{"compound": "wurtzite HgTe", "space_group": "P63mc", "method": "DFT-LDA", "cell volume per atom [Å^3/atom]": 33.2, "experimental value": "HgTe (F-43m): volume 34.01 Å³/atom (diffraction)"}
{"compound": "Pd3Ge", "space_group": "P63/mmc", "method": "DFT (PBEsol)", "formation enthalpy [eV atom⁻¹]": -0.37}
{"compound": "α-V3S", "method": "AM05", "remark": "doubtful: it includes the strain energy of another functional's geometry", "formation enthalpy [eV atom⁻¹]": -0.69}
{"compound": "MnB4", "space_group": "Immm", "method": "r2SCAN+SOC", "net spin moment [μB per atom]": 0.13}
{"compound": "Ta3Mo5", "space_group": "R32", "method": "r2SCAN meta-GGA", "ρ [g/cm3]": 12.65, "mean distance to the closest neighbouring atom [Å]": 2.632, "lattice parameter a [Å]": 7.238, "unit-cell parameter c [Å]": 8.877, "mean distance between the Mo site and its first-shell neighbors [Å]": 2.935}
{"compound": "Fe2Co5Ni3", "space_group": "P3m1", "method": "r2SCAN meta-GGA", "formation enthalpy [eV atom⁻¹]": 0.01}
{"compound": "BeCu2I4", "space_group": "I-42m", "method": "r2SCAN meta-GGA", "calculated electronic band gap [eV]": 2.74}
{"compound": "Ga2Al6N6AsP", "space_group": "Cm", "system": "uniaxial strain ∥ [100]: +3%", "method": "MACE-MPA-0 (machine-learned potential)", "cell volume per atom [Å^3/atom]": 13.4}
{"compound": "URh2Si2", "space_group": "Fmmm", "system": "under biaxial strain of +1.5% in the (110) plane", "method": "SevenNet-l3i5 (machine-learned potential)", "cell volume per atom [Å^3/atom]": 16.6, "experimental value": "unstrained URh2Si2 (I4/mmm): volume 15.94 Å³/atom (diffraction)"}
{"compound": "HfTiAsB", "space_group": "P63mc", "method": "revTPSS", "cell volume per atom [Å^3/atom]": 15.2}
{"compound": "Cr8Ta", "space_group": "I4/mmm", "method": "MACE-MPA-0 (machine-learned potential)", "remark": "without LO-TO splitting", "highest-frequency Γ mode without LO–TO splitting [cm^-1]": 314}
{"compound": "Ru2Cu7Al3", "space_group": "I-4m2", "system": "biaxially strained by +3% in the (001) plane, cell otherwise fixed", "method": "PET-OMat-S (machine-learned potential)", "strain-induced change in total energy [meV atom⁻¹]": 19.88, "average of the two in-plane principal stresses (tension taken as positive) [GPa]": 7.836}